Q: What does r²SCAN give for Cs₂F₆Ge (space group Fm-3m, no. 225) (remark: without LO-TO splitting)?
A: The top optical phonon is 599 cm-1.
As measured, Cs2F6Ge (Fm-3m) has a highest zone-centre phonon of 614 cm⁻¹ (powder, Raman).

Task: estimate the PBE+U result for Co₃Gd₂Zn₉ (space group Cmcm, no. 63).
Answer: net moment 0.91 μB/atom

Q: What does PBE+D3(BJ) give for Al₄SSe₃ (space group Pm, no. 6) (remark: doubtful)?
A: The mean electronic relative permittivity is 6.607 and the long-wavelength refractive index (mean over directions) is 2.570.

Q: What does MEAM (force field) give for TiCo (space group Pm-3m) (-4.5% biaxial strain in the (001) plane, other dimensions held) (remark: not the ground state)?
A: The lowest optical phonon at the zone centre (negative if imaginary) is 311.9 cm⁻¹.

Q: What does r²SCAN give for cubic Laves phase Al₂Lu (space group Fd-3m, no. 227)?
A: The density of states within about 0.2 eV of the Fermi level is 0.561 states/eV per atom, the shear modulus (Hill average) is 71.77 GPa, the Young's modulus (Hill average) is 170.6 GPa, the elastic constant C11 is 202.2 GPa, the elastic constant C12 is 35.85 GPa and the elastic constant C44 is 65.03 GPa.

Task: estimate the r²SCAN+rVV10 result for Ga3B3N5As (space group P3m1) (+1.5% biaxial strain in the (0001) plane).
Answer: strain normal to the (0001) plane 0.123 %

Task: estimate the PBE+U result for FeO₁₄Sr₆V₃ (space group Amm2, no. 38).
Answer: net moment 0.29 μB/atom

Q: What does MACE-MPA-0 (machine-learned potential) give for MgMn₂O₅Sr (space group Pmmm, no. 47) (remark: not the ground state; without LO-TO splitting)?
A: The top optical phonon is 793 cm-1.

Task: estimate the revTPSS result for Mn2CuAuIn8 (space group P422).
Answer: density of states within about 0.4 eV of the Fermi level 0.508 states/eV per atom, spin polarisation near the Fermi level 1.74 % and largest spin moment on one atom 3.468 μB

Q: What does optB88-vdW give for Fe₂PtRu (space group P4/mmm, no. 123) (+1% (001) biaxial strain)?
A: The density of states within about 0.4 eV of the Fermi level is 1.045 states/eV per atom and the largest spin moment on one atom is 2.509 μB.

Q: What does r²SCAN give for CaCd₃S₆Zn₂ (space group P3m1, no. 156)?
A: The hole mass (harmonic mean over directions) is 0.624 m_e.

Task: estimate the LDA result for Cd3ZnTe2Se2 (space group Cmm2) (-0.75% uniaxial strain along [010]).
Answer: lattice constant a 8.628 Å, lattice constant b 8.626 Å, lattice constant c 6.131 Å, density 5.937 g/cm³, mean distance to the nearest neighbour 2.557 Å and shortest distance from Cd to its first shell of neighbours 2.625 Å

Task: estimate the GGA-PBE result for N₇Nb₄Ta₃ (space group I4/mmm, no. 139) (-3% (001) biaxial strain).
Answer: volume 10.5 Å³/atom

Q: What does SevenNet-l3i5 (machine-learned potential) give for AgAu₂NiSn₄ (space group P2/m, no. 10)?
A: The energy of formation is -0.15 eV/atom.

Q: What does GGA-PBEsol give for Hf2TiNbN4 (space group Cmmm) (-0.5% biaxial strain in the (001) plane)?
A: The lattice constant a is 6.219 Å, the lattice constant b is 8.758 Å, the lattice constant c is 3.112 Å, the density is 10.85 g/cm³, the mean distance to the nearest neighbour is 2.170 Å and the shortest distance from N to its first shell of neighbours is 2.140 Å.

Q: What does r²SCAN give for HfO₈TiZr₂ (space group I-42m, no. 121) (-1.5% strain applied along the [001] axis) (remark: doubtful)?
A: The hole mass (harmonic mean over directions) is 1.674 m_e.

Q: What does HSE give for AlB₃N₄ (space group Pmm2, no. 25)?
A: The calculated smallest direct gap is 4.281 eV.

Task: estimate the non-SCC DFTB (tight binding) result for alpha-quartz O₂Si (+2.25% strain applied along the [0001] axis).
Answer: volume 12.6 Å³/atom
In the lab, unstrained O2Si (P3221) shows a volume of 12.58 Å³/atom (298 K, diffraction).

Task: estimate the PBE0@PBE result for BaPbHfZrO6 (space group Pmmm).
Answer: calculated smallest direct gap 6.168 eV

Q: What does PET-OMAD-S (machine-learned potential) give for O₅Ta₂ (space group Pbam, no. 55)?
A: The volume is 17.6 Å³/atom.
As measured, O5Ta2 (Pmmm) has a volume of 12.73 Å³/atom (diffraction).

Task: estimate the r²SCAN result for NiPtSi₂ (space group Pmc2₁, no. 26).
Answer: density of states within about 0.2 eV of the Fermi level 0.236 states/eV per atom

Task: estimate the GGA-PBEsol result for TiWCo4 (space group F-43m).
Answer: lattice constant a 6.536 Å, density 11.12 g/cm³ and mean distance to the nearest neighbour 2.440 Å

Q: What does r²SCAN+D4 give for chlorargyrite (AgCl)?
A: The volume is 21.0 Å³/atom.
Experimentally, it has a volume of 21.33 Å³/atom (diffraction).

Q: What does TPSS give for HfO₆Pb₂Sn (space group Pmm2, no. 25)?
A: The hole mass (harmonic mean over directions) is 0.659 m_e.

Q: What does GGA-PBEsol give for CSi₃ (space group P-4m2, no. 115)?
A: The lowest optical phonon at the zone centre (negative if imaginary) is 173.7 cm⁻¹.

Task: estimate the GGA-PBEsol result for GeSi₂ (space group P-3m1, no. 164) (+1.2% strain applied along the [1-100] axis).
Answer: mean transverse strain -0.246 %

Q: What does PBE+U give for Gd₂P₃Zn₂ (space group C2/m, no. 12)?
A: The lattice constant a is 14.58 Å, the lattice constant b is 3.931 Å, the lattice constant c is 11.66 Å and the β of the conventional cell is 123.5 °.

Q: What does optB88-vdW give for SeTe₃VW (space group P3m1, no. 156) (+1.2% (0001) biaxial strain) (remark: doubtful)?
A: The density of states within about 0.2 eV of the Fermi level is 0.155 states/eV per atom and the spin polarisation near the Fermi level is -39.08 %.

Task: estimate the GGA-PBE result for Br₃Cs₄PSn (space group P-6m2, no. 187).
Answer: volume 52.1 Å³/atom

Task: estimate the WC result for CsCl-type MnV (remark: doubtful).
Answer: density of states within about 0.2 eV of the Fermi level 0.334 states/eV per atom

Task: estimate the LDA (VWN) result for a sheet of SnPtSe2S2 (+4.5% biaxial strain in its plane).
Answer: calculated smallest direct gap 1.230 eV

Q: What does PET-OMat-S (machine-learned potential) give for GaN₈Sc₆Y (space group C2/m, no. 12) (remark: without LO-TO splitting)?
A: The top optical phonon is 624 cm-1.